When Ti8C5 (space group R-3m) (+1% biaxial strain in the (0001) plane) is calculated with PBE, the calculated bandgap energy is 0.00 eV.

When TlNaI2 (space group P4/mmm) is calculated with WC, the calculated bandgap energy is 1.83 eV.

We ran HSE06@PBE on InAl2P3 (space group Pmm2) (uniaxial strain ε = +2% along [010]) and found that its calculated bandgap energy is 2.12 eV.

We ran PBE0@PBE on CaZnF2I2 (space group R-3m) and found that its calculated bandgap energy is 5.17 eV.

When Pb2TiHfO6 (space group P4/mmm) is calculated with PBE0, the calculated bandgap energy is 3.57 eV.

When Sr2AsNbO6 (space group P4/mmm) is calculated with PBEsol, the calculated bandgap energy is 0.00 eV.

We ran LDA (VWN)+SOC on strontium dihydride (SrH2) (space group Fm-3m) and found that its calculated bandgap energy is 0.43 eV.

When TaVSe5 (space group I4mm) (at 0.5 GPa) is calculated with PBE, the calculated bandgap energy is 0.00 eV.

When zinc gallium sulfide (ZnGa2S4) (space group I-42m) is calculated with HSE06@PBE, the calculated bandgap energy is 3.12 eV.

When TiC2O6 (space group C222) is calculated with HSE06, the calculated bandgap energy is 4.38 eV.

We ran HSE06@PBE on MgCd3Se4 (space group Amm2) (+1.5% uniaxial strain along [100]) and found that its calculated bandgap energy is 1.64 eV.

When cubic lead titanium oxide (space group Pm-3m) (Pmmm initial structure) is calculated with GW (G0W0@LDA), the calculated bandgap energy is 2.81 eV.

We ran HSE06@PBE on WMoSe4 (space group Pmma) and found that its calculated bandgap energy is 1.20 eV. In experiments on Mo0.5W0.5Se2 (monolayer, P63/mmc), the optical gap is 1.57 eV (monolayer, 300 K, photoluminescence).

When Ta2Nb2VN5 (space group Imm2) (at 4 GPa) is calculated with PBEsol, the calculated bandgap energy is 0.00 eV.

We ran HSE06 on W2TeO9 (space group P4/mmm) and found that its calculated bandgap energy is 1.47 eV.

When gallium(III) nitride (GaN) (space group P63/mmc) (at 4.5 GPa) is calculated with LDA, the calculated bandgap energy is 1.59 eV. In the lab, GaN (2H, P63mc) at ambient pressure shows a band gap of 3.44 eV (direct).